Simulation summary

When Mg2PBr (No. 166) is calculated with MACE-MPA-0 (machine-learned potential), the bulk modulus is 49 GPa.

When Ni2NCl (No. 77) is calculated with SevenNet-l3i5 (machine-learned potential), the bulk modulus is 105 GPa.

When LiTiPO5 (Pnma) is calculated with CHGNet 0.3.0 (machine-learned potential), the volume is 11.0 Å³/atom. In experiments on LiTiPO5 (Pnma), the volume is 10.67 Å³/atom (diffraction).

We ran LDA on AgNaO (No. 123) (remark: doubtful) and found that its density of states within about 0.2 eV of the Fermi level is 0.098 states/eV per atom.